DFT results

CsRbPdH₄ (I4̄m2, #119); TASK; calculated band gap: 4.31 eV
Mn₃Ge (Pm3̄m, #221); optPBE-vdW; calculated band gap: 0.00 eV; vs measured: Mn3Ge (phase not stated): band gap 0 eV (a metal, no gap)
Sb₂Se₃S (Cm, #8); DSH; calculated band gap: 1.36 eV
LaSc2In3 (P4/mmm), (101) surface, 10.3 Å film; optB88-vdW; calculated band gap: 0.00 eV
WN₂ (tungsten dinitride) (P6₄22, #181); HISS; calculated band gap: 2.03 eV
CsKSnF6 (P3m1); DFT (LDA); calculated band gap: 5.62 eV
Y4PtIn3 (P4/mmm), (110) surface, 10.0 Å film; DFT-r2SCAN; calculated band gap: 0.00 eV
In₅P₃As₂ (C2, #5); EV93; calculated band gap: 0.79 eV; vs measured: In5P3As2 (alloy, F-43m): band gap 0.93 eV (film, 4 K, photoluminescence)
Cd₂Zn₃S₃Se₂ (R3m, #160), (112̄0) facet, 6.0 Å film; DFT-HSE06; calculated band gap: 2.84 eV
TiAu, (100) film, about 14 Å thick, with Ag for the outermost Au; PBEsol+DMFT; calculated band gap: 0.00 eV
LaAg₃Al (I4mm, #107); DFT-HSE06; calculated band gap: 0.00 eV
Li2TeCl6 (P-31m), sheet, 3 layers; PBEsol+D3(BJ); calculated band gap: 2.86 eV
Zr₄TiIn₃ (I4/mmm, #139), (1 0 0) facet, 6.5 Å film; DFT-PBEsol; calculated band gap: 0.00 eV
GaAlSbAs (Cm); DFT-HSE06; calculated band gap: 1.08 eV
AlGaSe₂ (Cm, #8); HSE06+D3(BJ); calculated band gap: 1.74 eV
Ti₅Zn₄Al (P4/mmm, #123), (1 0 1) facet, 8.3 Å film; DFT-HSE06; calculated band gap: 0.00 eV
SnO₂ (tin dioxide) (Pnma, #62), (0 0 1) facet, 11.3 Å film; DFT-HSE06; calculated band gap: 3.12 eV; vs measured: SnO2 (phase not stated): band gap 3.5 eV (approximate value, undoped n-type)
Ga₂Al₃ (R3̄m, #166); HISS; calculated band gap: 0.00 eV
BaNi₂SnSb (P4/nmm, #129); DFT-HSE06; calculated band gap: 0.00 eV
LaTlSSe (R3m, #160); DFT-PBEsol; calculated band gap: 1.66 eV
LiCaBi (Pnma, #62), (1 0 0) facet, 3.8 Å film; HSE12s; calculated band gap: 1.31 eV
CaSnF₆ (Fm3̄m, #225), (0 0 1) facet, 12.7 Å film; DFT-HSE06; calculated band gap: 7.36 eV
HgZn₂SSe₂ (I4̄m2, #119), (1 0 0) facet, 6.0 Å film; DFT-HSE06; calculated band gap: 2.07 eV
InGa₂Te₃ (Cm, #8), sheet, 1 layer; rVV10; calculated band gap: 1.22 eV
LaScP₂ (R3̄m, #166); HSE03; calculated band gap: 0.00 eV
BaLaFeO₄ (I4mm, #107), (1 0 0) facet, 7.5 Å film; PBEsol+DMFT; calculated band gap: 2.50 eV
AuAg₂In (P3̄m1, #164), (112̄0) facet, 9.1 Å film; DFT-HSE06; calculated band gap: 0.00 eV
In₅AsSb₄ (I4̄, #82), (1 0 0) facet, 15.2 Å film; DFT-r2SCAN; calculated band gap: 0.86 eV
Al3Ga3N5P (P1); vdW-DF-cx; calculated band gap: 1.81 eV
Ti₂InN (R3̄m, #166), (112̄0) facet, 7.7 Å film; DFT-HSE06; calculated band gap: 0.00 eV; vs measured: bulk Ti2InN (Cr2AlC type, P63/mmc): band gap 0 eV (a metal, no gap)
TiRuFeGe (F4̄3m, #216), (1 1 0) facet, 8.3 Å film; DFT-PBEsol; calculated band gap: 0.00 eV
WC-type niobium nitride; DFT-PBEsol (remark: doubtful: it relaxed to a cell whose proportions differ from the given one's by over 8%); calculated band gap: 0.00 eV; vs measured: NbN (δ, cubic, Fm-3m): band gap 0 eV (a metal, no gap)